ordered Si₀.₅Ge₀.₅ (space group Pm), -0.8% uniaxial strain along [010] by DFT-PBE -> theoretical band gap 0.2 eV [lab value: Si0.5Ge0.5 (alloy, amorphous): optical gap = 1.43 eV (film, hydrogenated a-Si,Ge:H, about 50 at.% Ge, magnetron sputtered, Tauc plot)]
As₂Sb₂SeTe₅ (space group Pm), -0.5% biaxial strain in the (001) plane by PBE+D3(BJ) (remark: doubtful: the k-points may have missed a band edge, or a crossing of bands) -> theoretical band gap 0.2 eV
Fe₅Co₃Ni₂ (space group Cmmm) by DFT (LDA) -> theoretical band gap 0.0 eV
Ga₅AlN₆ (space group Cm) by HSE06@PBE -> theoretical band gap 3.6 eV
GeSi₂ (space group P3m1) by PBE0 -> theoretical band gap 2.0 eV
ordered WS₀.₅Se₁.₅ (space group P3m1) by PBE+D3(BJ) -> theoretical band gap 0.8 eV
ordered AlP₀.₂₅As₀.₇₅ (space group R3m), on the lattice of Ga4PAs3 by PBE+D3(BJ) -> theoretical band gap 1.4 eV
Hf₂V₂Si₃Ge (space group Pm), +2.4% biaxial strain in the (001) plane by revPBE -> theoretical band gap 0.0 eV
TiTaC₂ (space group R3̄m), -1% uniaxial strain along [0001] by DFT-PBEsol -> theoretical band gap 0.0 eV
ordered AlSe₀.₂₅S₀.₇₅ (space group P3m1) by GW (G0W0@PBE) -> theoretical band gap 2.2 eV
WNb₃S₇Se (space group P3m1), at 6 GPa by rev-vdW-DF2 -> theoretical band gap 0.0 eV
ZrI₄ (space group P2/c), +1.2% uniaxial strain along [100] by PBE+D3(BJ) -> theoretical band gap 1.7 eV
Sn₂HfTiO₆ (space group I4mm) by DFT-PBEsol -> theoretical band gap 1.4 eV
W2B (space group Pbcn) by AM05 -> theoretical band gap 0.0 eV [lab value: W2B (I4/mcm): band gap = 0 eV (a metal, no gap)]
SnSi₅ (space group P3m1), +1.2% shear strain between [0001] and [11-20] by DFT (LDA) -> theoretical band gap 0.0 eV
Ti₃Ta₂VN₆ (space group Amm2) by rev-vdW-DF2 -> theoretical band gap 0.0 eV